Experimentally, C (Fd-3m) at ambient pressure has a volume of 5.67 Å³/atom (313 K, diffraction). According to MACE-MPA-0 (machine-learned potential), BC8 C (at 2.5 GPa) has an average volume per atom of 5.5 Å^3/atom.

Experimentally, IrSi (Pnma) at ambient pressure has a volume of 13.99 Å³/atom (diffraction). According to PBE, IrSi (Pmmn) (at 8 GPa) has an average volume per atom of 13.4 Å^3/atom.

According to LDA, Cs₂Sn₂Cl₃Br₃ (P-4m2, #115) (+2.4% uniaxial strain parallel to [100]) has an average volume per atom of 35.2 Å^3/atom.

According to PBE, ordered Hg₀.₃₇₅Zn₀.₆₂₅Se (Pm, #6) (-1% biaxial strain parallel to (001)) has an average volume per atom of 25.8 Å^3/atom.

Experimentally, WO2 (P21/c) has a volume of 11.09 Å³/atom (diffraction). At the r²SCAN+rVV10 level, WO₂ (R3m, #160) shows an average volume per atom of 11.3 Å^3/atom.

At the LDA level, ordered Ge₀.₇₅Si₀.₂₅ (P-6m2, #187) shows an average volume per atom of 21.8 Å^3/atom.

At the PBE level, MnFe₂CoNi₈ (Pmm2, #25) (-0.8% biaxial strain parallel to (010)) shows an average volume per atom of 11.1 Å^3/atom.

At the r2SCAN level, AuAg₂CuIn (R3m, #160) (at 2 GPa) shows an average volume per atom of 17.2 Å^3/atom.

At the PET-OMAD-S (machine-learned potential) level, GeSi7 (R3) shows an average volume per atom of 18.3 Å^3/atom.

According to r2SCAN, LiAgPbN₂ (P-4m2, #115) has an average volume per atom of 15.2 Å^3/atom.

At the PBE+D3(BJ) level, InB₃N₃As (Pmm2, #25) (at 1 GPa) shows an average volume per atom of 17.4 Å^3/atom.

According to PBE, C₃Sn₃N₈ (P-6, #174) (at 10 GPa) has an average volume per atom of 10.0 Å^3/atom.

According to PBEsol, Ni4ZnO5 (Immm) has an average volume per atom of 9.0 Å^3/atom.

According to MACE-MPA-0 (machine-learned potential), CaBaSn₂O₆ (Amm2, #38) (at 8 GPa) has an average volume per atom of 13.3 Å^3/atom.

Experiment gives unstrained SiO2 (P63/mmc) a volume of 15.23 Å³/atom (diffraction). At the PBEsol level, β-tridymite SiO₂ (P6₃/mmc, #194) (-1.2% uniaxial strain parallel to [11-20]) shows an average volume per atom of 17.3 Å^3/atom.

According to PBE+D3(BJ), BiVS₄ (P-6m2, #187) (ferromagnetic configuration) has an average volume per atom of 20.0 Å^3/atom.